Simulation summary

compound  space group  case  method  remark  result  experiment
Ca2TaO4  #64  -  optB88-vdW  -  DOS within ~0.4 eV of EF 0.361 states/eV per atom  -
Ni4GeSi3  #4  at 8 GPa  r2SCAN  -  DOS within ~0.4 eV of EF 0.255 states/eV per atom  -
GeSi3C3Sn  P3m1  at 1 GPa  rev-vdW-DF2  -  DOS within ~0.4 eV of EF 0.153 states/eV per atom  -
Ta2InSnS4  P-6m2  -0.75% uniaxial strain along [0001]  LDA  -  DOS within ~0.4 eV of EF 0.335 states/eV per atom  -
Hf5ZrN6  #187  at 4 GPa  AM05  -  DOS within ~0.4 eV of EF 0.238 states/eV per atom  -
L10 NiPt  P4/mmm  spins alternating (100) planes  r2SCAN  -  DOS within ~0.4 eV of EF 1.258 states/eV per atom; max. atomic spin moment ms 0.804 Bohr magnetons  Ni0.5Pt0.5 (alloy, Fm-3m): ordered moment = 0.28 μB (for Ni, magnetic diffuse neutron scattering)
Hf2Ti2AlN3  P-3m1  at 16 GPa  SCAN  -  DOS within ~0.4 eV of EF 0.247 states/eV per atom  -
MoReS2Se2  #156  -  r2SCAN  -  DOS within ~0.4 eV of EF 0.365 states/eV per atom; DOS spin polarization near EF 41.71 %; max. atomic spin moment ms 0.650 Bohr magnetons  -
TaWSe4  #164  -0.5% biaxial strain in the (0001) plane  rev-vdW-DF2  -  DOS within ~0.4 eV of EF 0.370 states/eV per atom  -
ZrV5CN5  #156  -  PBEsol  -  DOS within ~0.4 eV of EF 0.458 states/eV per atom  -
Ti3VO8  #115  at 7.5 GPa  PBE  -  DOS within ~0.4 eV of EF 0.226 states/eV per atom; DOS spin polarization near EF 87.95 %; max. atomic spin moment ms 0.763 Bohr magnetons  -
TaSTe  #216  -  PBE  doubtful  DOS within ~0.4 eV of EF 0.633 states/eV per atom  -
KCoF3 (potassium trifluorocobaltate(II))  #123  at 1.5 GPa  PBEsol  -  DOS within ~0.4 eV of EF 0.686 states/eV per atom; max. atomic spin moment ms 2.628 Bohr magnetons  KCoF3 (P4/mmm) at ambient pressure: ordered moment = 3.33 μB (powder, for Co, neutron diffraction)
Sn3Si4C5Ge2  #8  -  PBE  -  DOS within ~0.4 eV of EF 0.182 states/eV per atom  -
W2MoReS8  #156  at 4 GPa  PBE+D3(BJ)  -  DOS within ~0.4 eV of EF 0.238 states/eV per atom  -
thiospinel nickel cobalt sulphide  -  -3% uniaxial strain along [001]  PBEsol  -  DOS within ~0.4 eV of EF 0.514 states/eV per atom; strain-induced change in total energy 6.879 meV/atom; σ (uniaxial, tension positive) -4.979 GPa  -
Ti12BCSi4  P-62m  +1.6% biaxial strain in the (0001) plane, other dimensions held  PBE  -  DOS within ~0.4 eV of EF 0.645 states/eV per atom; strain-induced change in total energy 8.342 meV/atom; mean in-plane stress σ∥ (positive = tensile) 5.615 GPa  -
RbTe2Se6  #166  at 3 GPa  r2SCAN  -  DOS within ~0.4 eV of EF 0.435 states/eV per atom  -
TaSiC2  #156  +0.75% uniaxial strain along [0001]  PBE  -  DOS within ~0.4 eV of EF 0.360 states/eV per atom; strain-induced change in total energy 0.667 meV/atom; σ (uniaxial, tension positive) 2.311 GPa  -
Zr10AlGaSn6  #162  -  LAK  -  DOS within ~0.4 eV of EF 0.556 states/eV per atom  -
CsBiRe2O8  P-3m1  +3% biaxial strain in the (0001) plane, other dimensions held  LDA  -  DOS within ~0.4 eV of EF 0.480 states/eV per atom  -
CoSi  Pnma  -  PBE  -  DOS within ~0.4 eV of EF 0.501 states/eV per atom; DOS spin polarization near EF -12.83 %; max. atomic spin moment ms 0.291 Bohr magnetons  -
TiAl3C3  #194  +2% biaxial strain in the (0001) plane  r2SCAN  doubtful: the average over energy may be far from the value at the Fermi level itself, and can even change the other way  DOS within ~0.4 eV of EF 0.229 states/eV per atom  -
Zr3O  R32  -3% uniaxial strain along [11-20]  LDA  -  DOS within ~0.4 eV of EF 0.649 states/eV per atom; strain-induced change in total energy 7.056 meV/atom; σ (uniaxial, tension positive) -4.095 GPa  -